According to rVV10, D03 Fe3Ga in Fm-3m has a spin moment of Fe of 2.39 μB. When it is measured, the ordered moment is 2.18 μB (for Fe, 298 K, site D).
At the PBE+D3 level, orthorhombic ClCrO in No. 59 shows an isotropic shear modulus of 28.0 GPa, an isotropic Young's modulus of 68.4 GPa, an isotropic Poisson's ratio of 0.221, an elastic constant C11 of 144 GPa, an elastic constant C12 of 25.9 GPa and an elastic constant C13 of 12.4 GPa.
At the r²SCAN+D4 level, zinc-blende BN shows a formation energy of -1.4 eV/atom. Measurements on BN (F-43m) find a formation enthalpy of -266.8 kJ/mol (cubic (c-BN), 298 K, fluorine combustion calorimetry).
According to vdW-DF-cx, hexagonal Ga3Ge2Nd3O10S3 in No. 190 has a formation energy of -2.2 eV/atom.
At the LAK level, AgSbO3 in Fd-3m shows a volume of 14 Å³/atom. As measured, it has a volume of 13.44 Å³/atom (298 K, diffraction).
According to DFT (PBE), bcc Mo has a volume of 16 Å³/atom. As measured, Mo (Im-3m) has a volume of 15.59 Å³/atom (diffraction).
At the optB86b-vdW level, haydeeite (Cl2Cu3H6MgO6) shows a spin moment of Cu of 0.63 μB.
According to BLYP, HoVO4 in I41/amd has a lattice constant a of 7.225 Å and a lattice constant c of 6.355 Å. Experimentally, it has a = 7.122, c = 6.289 Å (tetragonal zircon type, 300 K, powder XRD).
At the BEEF-vdW, with its ensemble's spread level, L21 AlNi2Ta shows a formation energy of -0.5 eV/atom.
At the LAK level, trigonal EuP2Zn2 in No. 164 shows a computed band gap of 0.0 eV.
According to r²SCAN+D3, YSi2 in P6/mmm has a lattice constant a of 4.045 Å and a lattice constant c of 3.970 Å. Experiment gives YSi2 (P6/mmm) a = 3.83, c = 4.14 Å (diffraction).
According to optB88-vdW, SmAlO3 in Pnma has a formation energy of -3.6 eV/atom. Measurements on SmAlO3 (Pnma) find a formation enthalpy of -1790 kJ/mol (perovskite, 298 K).